SnPbO$_{2}$ (space group P4/nmm, #129) was studied in rev-vdW-DF2, where its electron effective mass equals 0.31 m_e.
Ag$_{2}$Sn$_{3}$ (space group P$\bar{3}$m1, #164) (-1% axial strain in the [11$\bar{2}$0] direction) was studied in PET-OMat-S (machine-learned potential) (remark: doubtful: it relaxed to a cell whose proportions differ from the given one's by over 8%), where its volume equals 25.1 Å³/atom.
Within LAK, PbSnO$_{3}$ (space group Amm2, #38) is found to have a computed E$_{g}$ of 2.13 eV. In experiments on PbSnO3 (Fd-3m), the band gap is 2.8 eV (powder, UV-vis diffuse reflectance).
Within PET-OMat-S (machine-learned potential), In8P5As3 (space group Pm) is found to have a ΔH$_{f}$ of -0.22 eV atom⁻¹.
ordered Ge$_{0.5}$Si$_{0.5}$CrS$_{3}$ (space group R3, #146) was studied in revPBE (remark: not the ground state), where its hole eff. mass (directional harmonic avg.) equals 2.190 m_e and its maximum site-projected spin moment equals 2.768 μB.
LiCuS (space group P63/mmc) (+2% biaxial strain in the (0001) plane) was studied in HSE06 hybrid DFT, where its computed minimum direct energy gap equals 1.635 eV.
In2Al2P3Sb (space group Cmm2) (P2 order) was studied in PET-MAD-S 1.6+D3(BJ) (machine-learned potential), where its volume equals 24.7 Å³/atom.
Within DFT (PBEsol), Cs$_{2}$NiO$_{2}$ (space group I4/mmm, #139) (-2.4% biaxial strain parallel to (001)) is found to have a unit-cell edge length a of 4.248 angstrom, a length of lattice vector c of 13.66 angstrom, a crystal density of 4.804 g/cm³, an average distance from each atom to its closest neighbor of 2.220 angstrom, a minimum first-shell distance around Cs of 3.026 angstrom and a maximum first-shell Cs–neighbour separation r$_{max}$ of 3.098 angstrom. As measured, unstrained Cs2NiO2 (I4/mmm) has a = 4.407, c = 13.561 Å (298 K, powder X-ray diffraction).